Calculated properties

[PBE] ferroelectric lithium niobate (11-20) (space group R3c), 5.2 Å film: E_surf = 0.8 J/m2
[PBE] orthorhombic CaMgF4 (010) (space group Cmmm), 7.1 Å film: VBM depth below vacuum = 8.5 eV
[AM05] trigonal Al2InGa3AsN5 (space group P3) (remark: doubtful: it includes the strain energy of another functional's geometry): formation energy per atom = -0.6 eV atom⁻¹
[PBEsol] Heusler Co2MnSi (space group Fm-3m), (110) surface, 3.9 Å film: mean nearest-neighbour (NN) spacing = 2.342 Å, z_max − z_min of the slab's atomic positions = 2.302 Å, minimum atomic pair distance r_min = 2.327 Å
[HSE06] tetragonal ordered Mg0.2Zn0.8O (space group I-4), Mg_Zn⁰, 40-atom cell: computed width of the largest electronic gap close to EF = 3.035 eV, computed highest occupied to lowest unoccupied eigenvalue gap = 3.035 eV; vs experiment: Mg0.2Zn0.8O (alloy, wurtzite, P63mc): optical gap 3.75 eV (film, 300 K, nominal composition, Mg fraction 0.1725 by EDX, Tauc plot of absorption)
[optB88-vdW] orthorhombic Ag3Sn (001), 10.5 Å film: E_surf = 0.8 J/m2
[LDA] orthorhombic Hg2ZnSeTe2 (100) (space group Imm2), 8.8 Å film: VBM depth below vacuum = 5.3 eV
[r2SCAN] α-cesium lead bromide: average volume per atom = 42 A^3/atom; vs experiment: volume 40.45 Å³/atom (diffraction)
[PBE] rhombohedral Ti3SnO8 (space group R-3): electron band mass = 1.57 m_0
[PBE] tetragonal TiHfCN (110) (space group P4/mmm), 4.4 Å film: computed bandgap = 0.0 eV
[PBE] orthorhombic stannous fluoride (001), 16.5 Å film (remark: doubtful: the cells may differ in a second way, such as a distortion that only some of them made, so their differences needn't come from the stated change): computed bandgap = 3.4 eV
[PBEsol] monoclinic LiCo3O6 (space group C2/m): unit-cell edge length a = 4.817 Å, b lattice parameter = 8.315 Å, lattice constant c = 5.100 Å
[HSE06@PBE] trigonal thallium gallium disulfide (space group P3m1): computed bandgap = 1.0 eV; vs experiment: TlGaS2 (monoclinic layered, C2/c): band gap 2.46 eV (300 K)
[PBE+D3(BJ)] PtPBr (space group P3m1), sheet, 1 layer: energy of cleavage = 0.4 J/m2
[PBEsol] orthorhombic GeSc2SeTe3 (100) (space group Imm2), 8.6 Å film: E_vac − E_CBM = 4.2 eV
[rev-vdW-DF2] trigonal GeSiCSn (11-20) (space group P3m1), 7.4 Å film: computed minimum direct band gap = 0.254 eV
[r2SCAN] FeB-type hafnium monosilicide, Nb_Hf, 1 in 16: unit-cell edge length a = 6.852 Å, b lattice parameter = 3.762 Å, lattice constant c = 5.217 Å, mean distance between the dopant and its 7 nearest neighbours = 2.716 Å, relative change in volume per atom = -0.671 %
[PBEsol] orthorhombic Fe2CoNiB2 (space group Fmm2), Va_Co⁰, 36-atom cell, from the pure elements: E_form = 1.7 eV
[MACE-MPA-0+D3(BJ) (machine-learned potential)] Mg2Zn5CdO8 (space group Pm): shear sound speed (polycrystalline) = 2.675 km s⁻¹, Debye characteristic temperature from elastic data = 386.1 K
[PBE] monoclinic LuScSi2O7 (space group C2), P_O (site 3 of 4), 1 in 21 (remark: doubtful: it includes the strain energy of another functional's geometry): substitution energy E_sub = 6.8 eV
[AM05] rhombohedral InBP2 (space group R3m), S_P (4-fold site), 1 in 14: density of electronic states g(E) within roughly 0.4 eV on either side of the Fermi level = 0.195 states/eV per atom
[r2SCAN] rhombohedral NiCu2Al (11-20) (space group R-3m), 7.8 Å film: work function φ = 4.5 eV
[SevenNet-0 (machine-learned potential)] Heusler LuCu2In (space group Fm-3m), Zn substituting for In, 1 in 8: substitution energy E_sub = 0.3 eV
[r2SCAN+rVV10] monoclinic In2GeSiO7 (space group Cm), Al_Ge, 1 in 4: total magnetic moment per cell = 1 Bohr magnetons, maximum local spin moment = 0.375 Bohr magnetons